DFT results

Formula; Space group; lab value; Functional; Volume per atom [Å³ per atom]
cubic HgTe; -; volume = 33.50 Å³/atom (diffraction); DFT (LDA); 33.3
GdRh2H3; No. 166; -; DFT-r2SCAN; 10.8
Li7Ni2Rh5B4; No. 12; -; DFT-r2SCAN; 11.8
ScV3O6; No. 146; -; r²SCAN+rVV10; 10.3
Ti3Cu4; No. 139; volume = 13.86 Å³/atom (diffraction); DFT-r2SCAN; 13.7
CsFe2Cl7; No. 4; -; DFT-PBE; 37.9
Sc5N4; No. 166; -; DFT-r2SCAN; 12.9
Rb3AlF6; No. 225; -; DFT-r2SCAN; 17.4
LiAsSeS; No. 9; -; r²SCAN+D4; 20.6
V2O5; No. 80; V2O5 (Pmmn): volume = 12.65 Å³/atom (diffraction); DFT-PBE; 25.2
LiBaSb; Pnma; LiBaSb (P63/mmc): volume = 31.22 Å³/atom (293 K, diffraction); DFT-r2SCAN; 31.0
Ba2BiO3I; No. 148; -; r²SCAN+rVV10; 27.0
Ba2PbWO6; No. 12; -; DFT-r2SCAN; 16.1
HgSe; No. 62; HgSe (F-43m): volume = 27.98 Å³/atom (diffraction); r²SCAN+D4; 27.7
NaTiSi2O6; C2/c; volume = 10.94 Å³/atom (260 K, diffraction); DFT-r2SCAN; 11.0
(H3O)Sr(HSO4)(SO4); No. 2; -; r²SCAN+rVV10; 10.8
CaHI; P4/nmm; volume = 24.70 Å³/atom (diffraction); DFT-r2SCAN; 24.5
Ba3Au; No. 193; -; DFT-r2SCAN; 54.6
NaFeF3; No. 62; NaFeF3 (Cmcm): volume = 11.95 Å³/atom (300 K, diffraction); r²SCAN+rVV10; 11.8
NaErSe2; Fd-3m; -; DFT-PBE; 25.4
Cs2NiO3; C2/m; -; r²SCAN+rVV10; 21.2
LuZr4Ga3; No. 63; -; DFT-r2SCAN; 21.0
SrFeOS; No. 24; -; DFT-r2SCAN; 18.6
Ag3Mn2O5; No. 2; -; r²SCAN+U; 11.7